Calculated properties

Al$_{2}$Ti, (001)-oriented slab, with a thickness of about 12 Å
functional: DFT-PBEsol
density of states within about 0.2 eV of the Fermi level: 0.458 states/eV per atom

Nb2CN (P-3m1)
functional: LDA (VWN)
density of states within about 0.2 eV of the Fermi level: 0.423 states/eV per atom
mean Fermi velocity: 4.577 10⁵ m/s

orthorhombic Pt$_{2}$LaGeSi (#25), (010) face, 10.8 Å slab
functional: DFT-PBE
density of states within about 0.2 eV of the Fermi level: 0.451 states/eV per atom

InBi, (100) film, about 12 Å thick, with As for the outermost Bi
functional: DFT-PBE
remark: doubtful
density of states within about 0.2 eV of the Fermi level: 0.288 states/eV per atom

monoclinic Al$_{3}$Cu$_{4}$AgPt$_{2}$ (#8)
functional: DFT-r2SCAN
density of states within about 0.2 eV of the Fermi level: 0.372 states/eV per atom

C14 Co$_{2}$Ta (#194), (10$\bar{1}$0) face, 8.1 Å slab
functional: DFT-r2SCAN
remark: doubtful: the average over energy may be far from the value at the Fermi level itself, and can even change the other way
density of states within about 0.2 eV of the Fermi level: 1.308 states/eV per atom

hexagonal AuPtBa$_{2}$As$_{2}$ (#187), (11$\bar{2}$0) face, 4.5 Å slab
functional: DFT-PBE
density of states within about 0.2 eV of the Fermi level: 0.449 states/eV per atom

L12 AuCu$_{3}$, (111) face, 4.3 Å slab
functional: WC
remark: doubtful: the k-mesh, or the interpolation on it, may be too coarse
density of states within about 0.2 eV of the Fermi level: 0.309 states/eV per atom

ScAg, (110) film, about 12 Å thick
functional: DFT-PBEsol
density of states within about 0.2 eV of the Fermi level: 0.987 states/eV per atom

tetragonal ordered CdS$_{0.5}$Se$_{0.5}$ (#123), (110) face, 8.2 Å slab
functional: DFT (LDA)
density of states within about 0.2 eV of the Fermi level: 0.151 states/eV per atom

rhombohedral CoMnS$_{2}$ (#166), (11$\bar{2}$0) face, 6.8 Å slab
functional: DFT-PBEsol
remark: doubtful
density of states within about 0.2 eV of the Fermi level: 0.643 states/eV per atom
spin polarisation near the Fermi level: 86.69 %
largest spin moment on one atom: 3.533 μB

SrZnAlSi2 (P3m1), (11-20) surface, 8.3 Å film
functional: DFT-r2SCAN
density of states within about 0.2 eV of the Fermi level: 0.530 states/eV per atom

tetragonal Cu$_{2}$As (#129), (001) face, 11.9 Å slab
functional: PBE+D3(BJ)
density of states within about 0.2 eV of the Fermi level: 0.419 states/eV per atom

corundum-type Ti2O3 (R-3c), (0001) surface, 9.3 Å film
functional: DFT-PBEsol
density of states within about 0.2 eV of the Fermi level: 1.013 states/eV per atom

monoclinic WTaS$_{4}$ (#8), isolated sheet, number of layers: 1
functional: rev-vdW-DF2
density of states within about 0.2 eV of the Fermi level: 0.417 states/eV per atom

monoclinic ordered Hf$_{0.5}$Zr$_{0.5}$Si (#11)
functional: PW91
density of states within about 0.2 eV of the Fermi level: 0.243 states/eV per atom

MoAg (P21/m), (010) surface, 12.3 Å film
functional: DFT-PBEsol
density of states within about 0.2 eV of the Fermi level: 0.724 states/eV per atom

Mo2Re (Fmmm), (100) surface, 4.7 Å film
functional: DFT-r2SCAN
density of states within about 0.2 eV of the Fermi level: 1.221 states/eV per atom

tungsten, (111)-oriented slab, with a thickness of about 7 Å
functional: r2SCAN+rVV10
density of states within about 0.2 eV of the Fermi level: 0.896 states/eV per atom

tetragonal CoLiAs (#129), (001) face, 12.1 Å slab
functional: DFT-PBE
density of states within about 0.2 eV of the Fermi level: 0.735 states/eV per atom

L11 CuNi
functional: DFT-PBEsol
density of states within about 0.2 eV of the Fermi level: 0.858 states/eV per atom
mean Fermi velocity: 3.489 10⁵ m/s

Heusler InMnNi$_{2}$
functional: DFT (LDA)
density of states within about 0.2 eV of the Fermi level: 0.662 states/eV per atom
mean Fermi velocity: 4.580 10⁵ m/s
spin polarisation near the Fermi level: -31.81 %
largest spin moment on one atom: 3.417 μB
lab value: ordered moment 3.7 μB (for Mn, 15 K, XMCD)

orthorhombic Si$_{3}$CSn$_{2}$ (#44), (100) face, 11.2 Å slab
functional: DFT-PBEsol
remark: doubtful
density of states within about 0.2 eV of the Fermi level: 0.102 states/eV per atom

elemental silver, (0001)-oriented slab, with a thickness of about 7 Å
functional: WC
remark: doubtful
density of states within about 0.2 eV of the Fermi level: 0.308 states/eV per atom